Simulation summary

Nb5Ti5Si6 (Cm, #8), neutral Si vacancy (V(Si)) (site 2 of 4), 48-atom host supercell, chemical potentials taken from the elemental phases | r2SCAN | formation energy 3.7 eV
Ag3Sc2 (I4/mmm, #139), neutral antisite Sc on the Ag sublattice (Sc(Ag)) (next to 6 Ag and 8 Sc), 25-atom supercell | OFR2 | density of states within about 0.4 eV of the Fermi level 0.792 states/eV per atom
CaIrGaSn (Cmc21), (010) surface, 10.5 Å film | HSEsol+SOC | computed band gap 0.0 eV
MgSn2O3 (Pmmn), neutral Mg interstitial, 24-atom cell | vdW-DF3-opt2 | computed widest gap near the Fermi level 0.667 eV | computed gap between filled and empty levels 0.667 eV
SnAuPt6 (P4/mmm, #123) | MS1 | density of states within about 0.4 eV of the Fermi level 0.875 states/eV per atom
2H-Ge, Be on a lattice site (Be(Ge)), x_Be = 2.78% | r2SCAN | lattice constant a 3.969 Å | lattice constant c 6.583 Å | mean distance from the doped site to its 4 nearest neighbours 2.256 Å | change in volume per atom -1.530 %
La4Ag3Cu (P4/mmm) | HSE03 | density of states within about 0.2 eV of the Fermi level 0.882 states/eV per atom
CoCeC2(010) (Cc, #9), 5.2 Å thin film | r2SCAN+rVV10 (remark: doubtful: it includes the strain energy of another functional's geometry) | surface energy 1.7 J/m²
PrCuSb2 (P4/nmm) | LDA (VWN) | magnetic moment 0.5 μB per atom; vs experimental value: saturation moment per atom 0.35 μB (layered tetragonal, single crystal, in a saturating field, along c, 3 K, SQUID magnetisation)
GaInAs2 (Pmc21) | optB88-vdW (remark: doubtful: it includes the strain energy of another functional's geometry) | formation energy -0.3 eV per atom
IrLaSr (P21/m, #11), Au dopant on an Ir site (Au(Ir)), 1 in every 8 substituted | vdW-DF-C09 (remark: doubtful: it includes the strain energy of another functional's geometry) | substitution energy -0.3 eV
TaV3Te8 (R-3m) | rev-vdW-DF2 | formation energy -0.3 eV per atom
AlFe2(001) (I41/amd, #141), 16.7 Å thin film | r2SCAN | work function 4.6 eV
Ag2Mn2AsS6 (C2/m, #12) | PET-OMat-S (machine-learned potential) (remark: not the ground state) | shear modulus (Hill average) 15.05 GPa | Young's modulus (Hill average) 40.05 GPa | Poisson's ratio (Hill average) 0.330 | longitudinal speed of sound in a polycrystal 3.701 km/s | transverse speed of sound in a polycrystal 1.863 km/s | elastic Debye temperature 226.8 K
Sn2AuPd8(001) (C2/m, #12), 12.1 Å thin film | LDA | work function 4.8 eV
Y3IrAl3SnGe (P3), neutral C interstitial, 27-atom cell | r2SCAN+SOC | density of states within about 0.4 eV of the Fermi level 0.315 states/eV per atom
BiPd4Pt4 (I4/mmm, #139) | rev-vdW-DF2 | density of states within about 0.2 eV of the Fermi level 1.046 states/eV per atom
AlMn2B2 MAB phase (Cmmm, #65), Cr dopant on an Al site (Cr(Al)), 1 in every 5 substituted | PBEsol | substitution energy 1.1 eV
A15 Nb3Te | PBEsol | formation energy -0.2 eV per atom
Mg4TeS3O16 (P-43m, #215) | SCAN0 (remark: doubtful: it includes the strain energy of another functional's geometry) | energy of mixing from MgSO4 and MgTeO4 in the F-43m structure 12.89 meV/atom
RhMg2Ca(010) (Pnma, #62), 7.8 Å thin film | PBEsol | surface energy 0.9 J/m²
ordered Cs0.4Li0.6At(010) (C2/m, #12), 9.6 Å thin film | HSE06 | computed band gap 3.9 eV
Al2In6P5Sb3 (Pm, #6), Ga dopant on an In site (Ga(In)) (site 5 of 6), 1 in every 12 substituted | optPBE-vdW | substitution energy 0.0 eV
PtCu3 (R-3m), Zn substituting for Cu (site 2 of 4), 16.7% Zn | OFR2 | density of states within about 0.4 eV of the Fermi level 0.363 states/eV per atom
ScFe12 (I4/mmm), Cr substituting for Fe (site 3 of 3), 1 in 24 | PET-OMat-S (machine-learned potential) | substitution energy 0.0 eV
Bi3Sn2Au6Sb (Amm2, #38) | r2SCAN+SOC | computed band gap 0.0 eV
Al2CuPt3(110) (P4/mmm, #123), 6.0 Å thin film | HSE06 (remark: doubtful: it includes the strain energy of another functional's geometry) | surface energy 1.7 J/m²
RbCsSb2S4(100) (C2, #5), 15.8 Å thin film | optPBE-vdW | electron affinity 2.7 eV
AlNiPdHf (P-6m2, #187) | PET-OMat-S (machine-learned potential) | lowest optical phonon at the zone centre (negative if imaginary) 91.92 cm⁻¹
ordered ScSe0.5S0.5 (P63/mmc, #194) | SevenNet-l3i5 (machine-learned potential) | shear modulus (Hill average) 35.39 GPa | Young's modulus (Hill average) 93.53 GPa | elastic constant C11 129.1 GPa | elastic constant C12 68.80 GPa | elastic constant C13 69.66 GPa | elastic constant C33 113.3 GPa
TaCuZn2 (P4mm), (110) surface, 4.0 Å film | HSE06 | density of states within about 0.2 eV of the Fermi level 0.370 states/eV per atom
CaRh3O4 (Pm-3n), neutral Rh vacancy, 32-atom cell | HSE06 (remark: doubtful: the average over energy may be far from the value at the Fermi level itself, and can even change the other way) | density of states within about 0.4 eV of the Fermi level 0.430 states/eV per atom